{"formula": "Al3InN2As2", "sg": "P3m1", "xc": "DFT-LDA", "density of states within about 0.2 eV of the Fermi level [states/eV per atom]": 0.103}
{"formula": "SnMo2S2Se4", "sg": "P3m1", "xc": "DFT-LDA", "lowest optical phonon at the zone centre (negative if imaginary) [cm⁻¹]": -47.66}
{"formula": "Zn2CdSeTe2", "sg": "P2", "xc": "DFT-LDA", "remark": "without LO-TO splitting", "highest zone-center phonon frequency [cm-1]": 212}
{"formula": "GaY2Si", "sg": "Pm", "xc": "rSCAN", "remark": "doubtful: it includes the strain energy of another functional's geometry", "energy of mixing from YGa and YSi in the Cmcm structure [meV/atom]": -23.50}
{"formula": "SiSSe", "sg": "Ima2", "case": "at a pressure of 8 GPa", "xc": "rVV10", "lowest optical phonon at the zone centre (negative if imaginary) [cm⁻¹]": 113.4}
{"formula": "Ni2CoScB2", "sg": "Cccm", "xc": "LDA (VWN)", "remark": "doubtful: it includes the strain energy of another functional's geometry", "energy of mixing from ScCo3B2 and ScNi3B2 in the P6/mmm structure [meV/atom]": -19.45}
{"formula": "KBTiO4", "sg": "I-4", "xc": "r²SCAN", "volume [Å³/atom]": 14.7}
{"formula": "PbB2HfSe6", "sg": "R-3", "xc": "MACE-MPA-0+D3(BJ) (machine-learned potential)", "volume [Å³/atom]": 24.4}
{"formula": "CdPbTe2", "sg": "P3m1", "xc": "rVV10", "remark": "doubtful: the cell is unstable against strain in DFT", "elastic constant C11 [GPa]": 36.54, "elastic constant C12 [GPa]": 28.16, "elastic constant C13 [GPa]": 14.63, "elastic constant C33 [GPa]": 55.71, "elastic constant C44 [GPa]": -1.62}
{"formula": "YLiS2", "sg": "R-3m", "xc": "MACE-MPA-0+D3(BJ) (machine-learned potential)", "volume [Å³/atom]": 19.4}
{"formula": "BaMg2O3", "sg": "Immm", "xc": "MACE-MPA-0 (machine-learned potential)", "volume [Å³/atom]": 13.7}
{"formula": "Cs2RbKClF3", "sg": "Pm", "xc": "GGA-PBEsol", "formation energy [eV/atom]": -2.45}
{"formula": "beryllium dihydride", "sg": "I-42d", "xc": "BEEF-vdW", "volume [Å³/atom]": 8.7, "expt.": "BeH2 (Ibam): volume = 8.09 Å³/atom (diffraction)"}
{"formula": "CaSrSb", "sg": "I4/mmm", "case": "at a pressure of 6 GPa", "xc": "r²SCAN", "lowest optical phonon at the zone centre (negative if imaginary) [cm⁻¹]": 69.98}
{"formula": "InAlCd4Sr2Si2", "sg": "C2", "case": "at a pressure of 0.5 GPa", "xc": "HSE", "density of states within about 0.2 eV of the Fermi level [states/eV per atom]": 0.189}
{"formula": "Sn2ZrS3Se3", "sg": "P3m1", "case": "under biaxial strain of +0.5% in the (0001) plane", "xc": "rVV10", "energy relative to the unstrained cell [meV/atom]": 0.487, "mean in-plane stress, positive in tension [GPa]": 0.614}